Calculated properties

crystal & space group & measured & theory & volume [Å³/atom] \\
\hline
Li$_2$SrBr$_4$ & #12 & - & r²SCAN+rVV10 & 29.8 \\
ScPtSn & P-62c & volume 19.13 Å³/atom (diffraction) & r²SCAN & 19.5 \\
Rb2InGe4As7 & Cm & - & r²SCAN & 28.5 \\
Cu2TiSe3 & C2/m & - & r²SCAN & 19.5 \\